* LiCu6Al3 (P21/m): r2SCAN modulus of rigidity (G) 50 GPa, modulus of elasticity in tension 131 GPa
* Ge2As2Se5 (#164): optB86b-vdW calculated Eg 0.43 eV
* Ra3SnO4 (Pmn21): r2SCAN energy to create one oxygen vacancy on a crystal facet 4.09 eV
* Na3BiO4 (P2/c), pH: 7: a Pourbaix diagram (r2SCAN+rVV10, with tabulated energies of ions and oxides) aqueous decomposition free energy ΔG_pbx at 1.23 V and pH 7 0.38 eV per atom, fraction of non-O, non-H atoms dissolved or released as gas at pH 7 and 1.23 V 75 %, volume of O-bearing solid corrosion products normalized to the volume of material consumed (pH 7, 1.23 V) 0.4